Calculated properties

When unstrained SiC (cubic, F-43m) is measured, the smallest direct gap is 6.0 eV (300 K). GW (G₀W₀@PBE) gives 3C-SiC (+2% [001] uniaxial strain) a calculated smallest direct gap of 5.572 eV. Experiment gives Li3Sb (Fm-3m) a smallest direct gap of 3.1 eV (film, optical). HSE06 hybrid DFT gives cubic Li3Sb a calculated smallest direct gap of 2.997 eV. As measured, AgGaSe2 (I-42d) has a band gap of 1.8 eV. DFT (PBE) gives chalcopyrite AgGaSe2 a calculated smallest direct gap of 0.195 eV. HSE06@PBE predicts that Zr2N2S (P-3m1) has a calculated smallest direct gap of 2.786 eV. GLLB-SC predicts that matlockite-type SrFI has a calculated smallest direct gap of 7.264 eV. PBEsol0 gives CsCaH3 (Pm-3m, cubic) a calculated smallest direct gap of 4.753 eV. Experiment gives SnS2 (P-3m1) a smallest direct gap of 2.88 eV (optical measurement). PBE+D3(BJ) predicts that 2H-SnS2 has a calculated smallest direct gap of 1.674 eV. HSE06@PBE gives rhombohedral KNbO3 ((0001) in-plane biaxial strain of -0.75%) a calculated smallest direct gap of 4.744 eV. In experiments on Cs2ZrCl6 (Fm-3m), the optical gap is 4.77 eV (nanostructure, UV-visible absorption onset). HSE06@PBE gives vacancy-ordered double perovskite Cs2ZrCl6 a calculated smallest direct gap of 5.374 eV. As measured, LiI (P63mc) has an optical gap of 6.12 eV (film, exciton spectrum). HSE06@PBE gives hexagonal LiI (strained +4.5% in shear between [11-20] and [0001]) (remark: doubtful: the cells may differ in a second way, such as a distortion that only some of them made, so their differences needn't come from the stated change) a calculated smallest direct gap of 5.223 eV. r²SCAN+rVV10 gives Sc2InN3 (I4/mmm, tetragonal) ((001) in-plane biaxial strain of +0.75%) a calculated smallest direct gap of 0.957 eV. As measured, CaCd2P2 (P-3m1) has a band gap of 1.58 eV (powder, photoluminescence). GW (G₀W₀@PBE) predicts that CaCd2P2 (P-3m1, trigonal) has a calculated smallest direct gap of 1.436 eV. Measurements on B (amorphous) find a smallest direct gap of 1.38 eV (film, from spectral dependence of imaginary permittivity, optical constants). HSE06@PBE predicts that alpha-B ((10-10) in-plane biaxial strain of -1.6%) has a calculated smallest direct gap of 2.270 eV. In the lab, unstrained MgO (Fm-3m) shows a band gap of 7.7 eV (direct, optical). GW (G₀W₀@PBE) predicts that MgO (Fm-3m, cubic) ((111) in-plane biaxial strain of -1%) has a calculated smallest direct gap of 7.342 eV. Experiment gives BaCu2Se2 (Pnma) a band gap of 1.63 eV (diffuse reflectance). PBE0 predicts that BaCu2Se2 (I4/mmm, tetragonal) has a calculated smallest direct gap of 1.912 eV. Measurements on OsSi (P213) find a band gap of 0.34 eV (cubic FeSi type, 300 K). DFT (PBEsol) predicts that FeSi-type OsSi has a calculated smallest direct gap of 0.557 eV.